Simulation summary

With HSE, we obtain for intermetallic Ti2NiAl8 [No. 123] (in the Zr2NiAl8 lattice) a density of states within about 0.4 eV of the Fermi level of 0.376 states/eV per atom.
With evGW0@r²SCAN, we obtain for Li4TeS3 [P1] a calculated band gap of 3.20 eV.
Calculations on the tin mercury sulfide SnHgS2 [No. 164] with r²SCAN yield a hole mass (harmonic mean over directions) of 0.529 m_e.
With WC, we obtain for the magnesium cadmium selenide MgCdSe2 [No. 115] (-3.6% biaxial (001) strain at constant perpendicular cell length) an energy relative to the unstrained cell of 26.47 meV/atom and a mean in-plane stress, positive in tension of -4.514 GPa.
Calculations on intermetallic Ti4Al3 [No. 191] (shear strain of +3% between the [1-100] and [0001] directions) with HISS (remark: without LO-TO splitting) yield a top optical phonon of 509 cm⁻¹.
With PET-OMat-S (machine-learned potential), we obtain for intermetallic MnFe3Co2Ni2 [No. 21] a transverse speed of sound in a polycrystal of 2.832 km/s and an elastic Debye temperature of 417.8 K.
Calculations on L12 Ni3Mn (-1% axial strain in the [001] direction) with PBEsol+DMFT yield a largest lasting moment of a d shell in the paramagnet of 3.430 μB and a largest instantaneous moment of a d shell of 3.613 μB.
In the lab, LiAsF6 (R-3) shows a highest zone-centre phonon of 712 cm⁻¹ (powder, infrared absorption). Calculations on LiAsF6 [Fm-3m] with r²SCAN (remark: without LO-TO splitting) yield a top optical phonon of 704 cm⁻¹.
As measured, SiC (R3m) at ambient pressure has a volume of 10.35 Å³/atom (diffraction). With r²SCAN, we obtain for 4H-SiC [P63mc] (at 2.5 GPa) a volume of 10.2 Å³ per atom.
Calculations on AlBP2 [No. 31] (+2.25% axial strain in the [100] direction) with r²SCAN yield a lattice constant a of 3.548 Å, a lattice constant b of 6.284 Å, a lattice constant c of 5.729 Å, a density of 2.593 g/cm³, a mean distance to the nearest neighbour of 2.077 Å and a shortest distance from B to its first shell of neighbours of 1.973 Å.
Calculations on Mo3TiC2N2 [No. 139] with PET-MAD-S 1.6 (machine-learned potential) yield an energy of formation of -0.44 eV per atom.
With PET-MAD-S 1.6 (machine-learned potential), we obtain for intermetallic ZrAuCu4 [No. 216] (-1.6% biaxial strain parallel to (111)) (remark: without LO-TO splitting) a top optical phonon of 353 cm⁻¹.
Calculations on intermetallic NbMo [No. 65] with r²SCAN yield an electron-phonon coupling constant λ of 0.338 and an electrons' mean free path at 300 K of 13.58 nm.
With r²SCAN, we obtain for SiGe3 [No. 122] (remark: without LO-TO splitting) a top optical phonon of 400 cm⁻¹.
Calculations on intermetallic Y3Ru2Pt [No. 123] with rMGGAC yield a density of states within about 0.2 eV of the Fermi level of 0.393 states/eV per atom.
Calculations on Cd3In3P3Se2S [Cm] with r²SCAN yield a volume of 26.6 Å³ per atom.
With PET-OMat-S (machine-learned potential), we obtain for the calcium magnesium telluride CaMgTe2 [No. 115] (remark: doubtful: the cell and its end members may not have kept one structure) an energy of mixing from MgTe and CaTe in the F-43m structure of 22.29 meV/atom.
With SCAN, we obtain for intermetallic MgPtCu2 [No. 123] a density of states within about 0.2 eV of the Fermi level of 0.199 states/eV per atom and a mean Fermi velocity of 8.922 10⁵ m/s.
Calculations on MgSc2Cd [Fm-3m] (on the lattice of MgSc2In) with GGA-PBEsol yield an electron-phonon coupling constant λ of 0.205 and an electrons' mean free path at 300 K of 4.720 nm.
With GGA-PBEsol, we obtain for Cs2ThBr6 [P-3m1] (remark: doubtful: two programs disagree under PBEsol) a birefringence (extraordinary less ordinary index) of -0.035.
Calculations on CaSr2BaSe3S [No. 6] with r²SCAN yield a mean distance from Se to its 6 nearest neighbours of 3.135 Å and a mean distance from S to its 6 nearest neighbours of 3.089 Å.
Calculations on the zirconium titanium oxide ZrTi2O [No. 65] with r²SCAN yield an energy of formation of -1.57 eV per atom.
Calculations on the hafnium nickel titanium silicide HfNiTi2Si4 [No. 6] with HISS+SOC yield a calculated band gap of 0.00 eV.
With HSE, we obtain for intermetallic Nb7Au [No. 123] an elastic constant C33 of 315.2 GPa, an elastic constant C44 of 64.09 GPa, a Poisson's ratio (Hill average) of 0.347, a longitudinal speed of sound in a polycrystal of 5.275 km/s, a transverse speed of sound in a polycrystal of 2.553 km/s and an elastic Debye temperature of 327.6 K.